Calculated properties

1. Ni$_{3}$P$_{2}$ in P$\bar{3}$m1, spin polarisation off: r2SCAN+rVV10 D$_{calc}$ 6.59 g/cm³, cohesive energy 4.73 eV per atom, N(E$_{F}$) 0.497 per eV per atom
2. cuprous ferrite in Pc: r2SCAN+U spin-spiral stabilization energy relative to the most stable collinear configuration 11.6 meV per magnetic atom, twist rate of the spin spiral 381 ° per nm, pitch length of the magnetic spiral 9 Å, deviation from collinearity of the nearest mutually rotated spins in the spin spiral 76 deg
3. In$_{7}$Ge$_{3}$ in P2$_{1}$/m: r2SCAN meta-GGA atomic volume 25.6 Å^3/atom
4. YMnNi$_{4}$ in F$\bar{4}$3m, double counting: fixed, bands: r2scan, kelvin: 600: r2SCAN+DMFT at 600 K with a fixed double counting, paramagnetic paramagnetic DMFT band gap 0.0 eV, largest long-lived local moment along one axis in paramagnetic DMFT 3.84 Bohr magnetons, maximum instantaneous local moment along a single axis (DMFT) 3.95 Bohr magnetons
5. Cs$_{4}$CI$_{3}$ in R$\bar{3}$m: r2SCAN meta-GGA net spin moment 0.00 Bohr magnetons per atom
6. SnMo2O6 in P21/c: r2SCAN+U+rVV10 net spin moment 0.00 Bohr magnetons per atom
7. Sr$_{2}$Lu$_{2}$O$_{5}$ in Pbam: r2SCAN meta-GGA net spin moment 0.00 Bohr magnetons per atom
8. Sb2O2(C2O4) in P-1, no spin: r2SCAN+rVV10 D$_{calc}$ 4.03 g/cm³, cohesive energy 5.08 eV per atom
9. monoclinic MoO2 in P21/c, double counting: following, bands: r2scan, kelvin: 600: r2SCAN+DMFT at 600 K magnetic-ion share of the DMFT DOS at the gap edge where that share is smaller (0 if gapless or if a wide band sets the gap) 0.00 %
10. Hf$_{3}$V$_{2}$O$_{8}$ in P2/c: r2SCAN meta-GGA D$_{calc}$ 8.36 g/cm³, E$_{hull}$ (compound itself excluded from the hull) 69 meV per atom, cohesive energy 7.19 eV per atom
11. TiVO$_{3}$ in R3c: HSE06 hybrid DFT formation enthalpy -2.96 eV per atom
12. C40 CrSi2 in P6222: r2SCAN meta-GGA B$_{0}$ 216 GPa; vs experimental value: bulk modulus 172 GPa (single crystal)